First-principles data

MS1 predicts that α-beryllia (under uniaxial strain of -3.6% in the [1-100] direction) has an average volume per atom of 7 Å³ per atom. Experiment gives unstrained BeO (P63mc) a volume of 6.90 Å³/atom (diffraction). DFT-r2SCAN predicts that Cr2As in Fm-3m (remark: not the ground state; doubtful) has a frequency of the highest optical mode at Γ in the computed cell of 285.9 1/cm. PET-OMat-S (machine-learned potential) gives V2MnRu3 in P4/mmm (remark: not the ground state) a ΔHf of -0.2 eV atom⁻¹. rev-vdW-DF2 predicts that AgNi3Al4 in P4/mmm has a density of states N(E) averaged over approximately EF ± 0.2 eV of 0.333 states/eV per atom. DFT-PBEsol gives Zn2CuGaSe4 in Fmm2 a median photon energy of the optical transitions of 4.394 eV. EAM (force field) predicts that AuAl8 in I4/mmm has a second-order elastic constant C44 of 26.67 GPa, a Hill-averaged Poisson ratio of 0.366, a polycrystalline P-wave velocity of 4.962 km/s, a transverse acoustic velocity vT in polycrystalline form of 2.278 km/s and a Debye characteristic temperature from elastic data of 298.7 K. TPSS gives NaLi2Rh3Se6 in R-3 (lattice fixed to that of NaLi2Rh3S6) an electron effective mass m* of 0.47 m_e. SevenNet-l3i5 (machine-learned potential) gives LiLaAu2Zn2 in C2/m (remark: without LO-TO splitting) a top zone-centre optical mode of 222 1/cm. DFT (LDA) gives In2AlAs2Sb in P-3m1 (-1.5% biaxial strain in the (0001) plane) a density of states N(E) averaged over approximately EF ± 0.2 eV of 0.460 states/eV per atom. WC predicts that Rh5RuAl6 in Cmmm has a computed band-gap energy of 0.0 eV. DFT-HSE06 predicts that MgLa2GeO6 in R-3 (-3% isotropic strain within the (0001) plane) has a strain perpendicular to the (0001) plane of 1.900 %. DFT-PBEsol gives Hf2Nb3MoN6 in Amm2 (-1% isotropic strain within the (001) plane) an average volume per atom of 10 Å³ per atom. DFT-r2SCAN gives Mg3Y2CuAu in C2 (C2 order) a density of states N(E) averaged over approximately EF ± 0.4 eV of 0.582 states/eV per atom and an energy difference ΔE with respect to the Amm2 ordered configuration of 5.067 meV per atom. DFT-PBEsol gives SrPb2Te3 in P-3m1 a second-order elastic constant C13 of 33.12 GPa, a second-order elastic constant C33 of 61.11 GPa, a second-order elastic constant C44 of 38.57 GPa, a Hill-averaged Poisson ratio of 0.262, a polycrystalline P-wave velocity of 3.205 km/s and a transverse acoustic velocity vT in polycrystalline form of 1.820 km/s. DFT-r2SCAN predicts that TaNb5W4Mo2 in I4mm has an average volume per atom of 17 Å³ per atom. PET-OMat-S (machine-learned potential) predicts that Sc2Hf5ZrN8 in I4/mmm (at p = 6 GPa) has an average volume per atom of 11 Å³ per atom.